Computed values

Compound  Symmetry  System  Functional  Theoretical smallest direct gap [eV]  measured
Ag1 Au1 S4  P2/c  under biaxial strain of +1% in the (001) plane  DFT-PBEsol  0.746  -
In4 S4 Si1  Cc  +1% [010] uniaxial strain  GW (G0W0 from PBEsol)  0.966  -
B2 O7 Si1 Zn2  P-421m  -  DD-r²SCANH  7.063  -
Y2In2SeS5  Cm  -  B1WC  1.542  -
La2Si2O7 (lanthanum disilicate)  C2/m  -  GW (G0W0 from PBEsol)  6.980  -
Li2TeCl6  P-31m  +3% uniaxial strain along [1-100]  rev-vdW-DF2  2.570  -
Hg1 Te3 Zn2  Imm2  -  hybrid DFT (HSE06)  1.437  -
Au1 Mg1 Rb1 Te2  Cmme  -  DFT (r2SCAN)  2.649  -
orthorhombic calcium zirconate  -  P = 4 GPa  GW (G0W0 from HSE06)  6.371  -
Na2 Se4 Sn1 Zn1  I-42m  P = 1 GPa  DD-RSH-CAM  2.966  -
CdZn2Te3  P3m1  -  rSCAN  1.402  -
Cd1 Hg1 Se3 Te1 Zn2  Pm  -  DFT (r2SCAN)  0.208  -
Be1 Cd3 Mg2 Se6  P3m1  -  B3LYP  2.326  -
Au1 Cd1 F5  P-1  -2.25% biaxial strain parallel to (001), zero out-of-plane strain  DFT-PBEsol  2.354  -
CO2 (carbon dioxide)  Pbcn  -  DD-r²SCANH  11.87  -
chalcopyrite MgSiAs2  I-42d  +0.75% shear strain between [100] and [001]  DFT (r2SCAN)  1.518  unstrained MgSiAs2 (I-42d): band gap = 1.83 eV
Ge1 Se1 Te3 Ti1  Cmc21  -  HSE06+D3(BJ)  1.042  -
Ba1 Ga2 Se4  Cccm  under biaxial strain of +0.75% in the (010) plane  hybrid DFT (HSE06)  3.026  -
Al1 Ca2 Nb1 O6  Fm-3m  -  DSH  5.681  -
CaInBr3  R3m  -  QSGW  6.328  -
S3 Se1 Sn2  P-1  under biaxial strain of -1.2% in the (001) plane  r²SCAN+D3(BJ)  1.129  -
α-lithium nitride  -  under biaxial strain of -2.4% in the (0001) plane  PBE0  2.941  -
Tl2GeI4  I4/mmm  on the lattice of Cs2GeI4  GW (G0W0 from HSE06)  1.629  -
C4H5NO4S  P-1  under biaxial strain of +1% in the (100) plane  HSE06+D3(BJ)  4.915  -